Computed values

Formula & Symmetry & Case & Functional & Cell volume per atom [Å^3/atom] & observed \\
\hline
3R-copper aluminum oxide & - & - & r2SCAN & 10 & volume = 10.04 Å³/atom (diffraction) \\
Gd0.125Y0.875VO3 & Pnma & substitutionally disordered alloy & r2SCAN+U & 11 & - \\
(Ta0.75Nb0.25)2Se3 & P21/m & substitutionally disordered alloy & r2SCAN & 21 & - \\
Sr4Ir0.5Rh0.5O6 & R-3c & random alloy & r2SCAN & 15 & - \\
Sc0.75Mg0.25Pd3 & Pm-3m & substitutionally disordered alloy & r2SCAN & 16 & - \\
Ca2 Cu1 Ge2 & C2/m & - & r2SCAN & 21 & - \\
Sn(O0.9405S0.0595)2 & P42/mnm & substitutionally disordered alloy & r2SCAN & 13 & - \\
La1 Ni1 O2 & P4/mmm & - & r2SCAN+U & 13 & - \\
Cr0.75Ni0.25Si & P213 & substitutionally disordered alloy & r2SCAN & 12 & - \\
Ag0.746Al0.254 & Fm-3m & substitutionally disordered alloy & r2SCAN & 17 & - \\
Sc0.25Y0.75AlO3 & Pnma & substitutionally disordered alloy & r2SCAN & 10 & - \\
La0.25Sr0.75Pd2Ge2 & I4/mmm & random alloy & r2SCAN & 20 & - \\
copper molybdate-III & P-1 & - & r2SCAN & 11 & volume = 11.13 Å³/atom (diffraction) \\
Li2IBr·2H2O & Pmm2 & - & r2SCAN+rVV10 & 14 & - \\
Al1 O1 Ti2 & P63/mmc & - & r2SCAN & 13 & - \\
Ba1 Ir1 Sr2 & Cm & - & r2SCAN+rVV10 & 44 & - \\
F6 Ni3 O6 Sb4 & I-43m & - & r2SCAN+U & 14 & volume = 13.87 Å³/atom (293 K, diffraction) \\
H1 Pa1 S2 & R3m & - & r2SCAN+rVV10 & 20 & - \\
Mn1 O8 Sb2 Sn1 & Cmmm & - & r2SCAN & 12 & - \\
Se4 Ti3 & P63/m & - & r2SCAN & 22 & - \\
CdSn0.9Si0.1P2 & I-42d & substitutionally disordered alloy & r2SCAN+rVV10 & 25 & - \\
Mo6 S8 Sr1 & R-3 & - & r2SCAN & 19 & volume = 18.81 Å³/atom (diffraction) \\
Cu1 Fe2 O8 Sr3 & Pmmm & - & r2SCAN & 12 & - \\
TlAg2RuBr8 & P2/m & - & r2SCAN+rVV10 & 28 & - \\
WMoB (W fraction 0.25) & I41/amd & substitutionally disordered alloy & r2SCAN & 10 & - \\
Sr0.938Ni0.062O & Fm-3m & substitutionally disordered alloy & r2SCAN & 17 & - \\
Cu2ZnSi0.083Ge0.917Te4 & I-42m & substitutionally disordered alloy & r2SCAN+rVV10 & 27 & - \\
Gd1.25La0.75CuO4 & I4/mmm & random alloy & r2SCAN & 13 & - \\
Sn0.485Zr0.515Se2 & P-3m1 & substitutionally disordered alloy & r2SCAN+rVV10 & 26 & - \\
β-bismuth oxide & - & - & r2SCAN & 17 & volume = 16.91 Å³/atom (diffraction) \\
CuAlTeS & I-42d & substitutionally disordered alloy & r2SCAN+rVV10 & 22 & - \\
W0.25V0.75 & Im-3m & substitutionally disordered alloy & r2SCAN & 14 & - \\